Calculations on cesium (Im-3m, cubic) with optB88-vdW yield a lattice parameter a of 5.901 Å. As measured, it has a = 6.05 Å (bcc). With DFT-HSE06, we obtain for strontium hexaboride (Pm-3m, cubic) a lattice parameter a of 4.183 Å. In experiments on SrB6 (Pm-3m), a = 4.19 Å (cubic hexaboride). With revPBE+D3, we obtain for Ag2KSbS4 (I-42m, tetragonal) a lattice parameter a of 6.890 Å and a unit cell dimension c of 8.048 Å. In experiments on it, a = 6.886, c = 8.438 Å (diffraction). With PBE+D3, we obtain for potassium tetrasilicate (P63/m, hexagonal) a lattice parameter a of 6.629 Å and a unit cell dimension c of 9.586 Å. Experiment gives it a = 6.612, c = 9.51 Å (diffraction).